Simulation summary

Mg$_2$BN$_2$Br (C2/c); HSE06; mean atomic volume 15 Å^3/atom
ordered BeTe$_{0.5}$S$_{0.5}$ (I$\bar{4}$2d); r2SCAN+rVV10; magnetic moment per atom 0.0 μ_B/atom
SiC$_4$N$_4$H$_{10}$ (P2$_1$); an optimally tuned hybrid; calculated band gap 9.3 eV
L10 NiPt (P4/mmm); OFR2; magnetic moment per atom 0.5 μ_B/atom [observed: Ni0.5Pt0.5 (alloy, Fm-3m): saturation moment per atom 0.22 μB (average moment per atom)]
Ni$_7$InAs$_2$ (114) (I4/mmm), spin-unpolarized; r2SCAN+rVV10; γ$_{surf}$ 1.6 J/m^2
In$_3$S$_4$ (P$\bar{4}$3m); r2SCAN+rVV10, for the best-conducting or the mean polarisation; lowest plasmon energy (best-conducting or mean polarization) 1.28 eV
MgCo$_2$Mn$_2$O$_8$ (Imm2); r2SCAN+U; magnetic moment per atom 0.0 μ_B/atom
Gd$_2$Ru$_3$Al (P6$_3$/mmc); r²SCAN; crystallographic density D$_x$ 9.80 g/cm³; E$_{compound}$ − E$_{competing}$ phases -19 meV atom⁻¹; E$_{coh}$ 5.52 eV atom⁻¹; electronic density of states at the Fermi level N(E$_F$) 0.60 per eV per atom
AgMgGaTe$_3$ (112) (Cm); r2SCAN+rVV10; γ$_{surf}$ 0.4 J/m^2
chalcopyrite BeSnAs$_2$ (I$\bar{4}$2d), temperature: 900, bands: hse06, carriers: holes, doping: 19; perturbation theory (r2SCAN); ε$_{inf}$ specified in the AMSET settings 11.5
B1 BaTe; HSEsol; calculated E$_g$ (direct) 2.58 eV; crystallographic density D$_x$ 5.21 g/cm³; E$_{compound}$ − E$_{competing}$ phases -297 meV atom⁻¹ [observed: density 5.13 g/cm³ (298 K)]
AgCrO$_4$ (P$\bar{1}$); r2SCANh; magnetic moment per atom 0.0 μ_B/atom
Sr$_6$Nb$_2$O$_{11}$ (P1); r2SCANh, of the electrons alone, at long wavelengths; optical anisotropy Δn 0.020; refractive index n 1.900
Sr$_2$Pt$_3$ (Cmce); r²SCAN; crystallographic density D$_x$ 10.89 g/cm³; E$_{compound}$ − E$_{competing}$ phases -16 meV atom⁻¹; E$_{coh}$ 5.07 eV atom⁻¹; electronic density of states at the Fermi level N(E$_F$) 0.26 per eV per atom
SrCu$_3$Mn$_4$O$_{12}$ (Im$\bar{3}$); r2SCAN+U; G 131 GPa; elastic modulus 328 GPa
NdRu2B2 (Fddd, #70); r²SCAN; mean atomic volume 15 Å^3/atom